Computed values

Task: estimate the DFT (r2SCAN) result for AlGaN₂ (space group #156).
Answer: mean electronic relative permittivity 4.767, long-wavelength refractive index (mean over directions) 2.183 and birefringence (extraordinary less ordinary index) 0.032
In the lab, Al0.5Ga0.5N (alloy, P63mc) shows an electronic permittivity of 4.4 (film, in the basal plane, infrared ellipsometry).

Task: estimate the DFT-LDA result for AsS₃Tl₃ (space group #160).
Answer: hole mass (harmonic mean over directions) 0.357 m_e

Q: What does DFT (r2SCAN) give for MoSe₆Te₂W₃ (space group #187) (remark: doubtful: it includes the strain energy of another functional's geometry)?
A: The formation energy is -0.50 eV/atom.

Q: What does rigid-ion Morse (force field) give for GeMgO₄Zn (space group #74) (uniaxial strain ∥ [100]: -1%)?
A: The energy relative to the unstrained cell is 0.901 meV/atom and the uniaxial stress, positive in tension is -2.802 GPa.

Q: What does DFT (PBEsol) give for an atomically thin sheet of RhS₄Ta?
A: The lattice constant a is 3.424 Å, the lattice constant b is 11.25 Å, the mean distance to the nearest neighbour is 2.369 Å and the height between the outermost atoms is 3.247 Å.

Task: estimate the GLLB-SC result for a sheet of GeSb2SeTe3.
Answer: theoretical smallest direct gap 1.249 eV

Task: estimate the WC result for RhRu₅ (space group #164).
Answer: volume 13.5 Å³/atom

Task: estimate the PET-OMAD-S (machine-learned potential) result for Mg₆S₂Se₃Te (space group #5).
Answer: volume 25.9 Å³/atom

Task: estimate the mBJ result for I₂KNaO₈ (space group #166) (remark: doubtful).
Answer: hole mass (harmonic mean over directions) 5.715 m_e

Task: estimate the DFT-LDA result for wurtzite indium antimonide (-1% (0001) biaxial strain).
Answer: lowest optical phonon at the zone centre (negative if imaginary) 27.88 cm⁻¹

Task: estimate the DFT-LDA result for SSeSn₂ (space group #14).
Answer: formation energy -0.44 eV/atom

Q: What does PET-MAD-S 1.6 (machine-learned potential) give for Ni2Ge (space group Pnma) (-2.25% biaxial strain in the (001) plane, other dimensions held)?
A: The energy relative to the unstrained cell is 12.96 meV/atom and the mean in-plane stress, positive in tension is -8.550 GPa.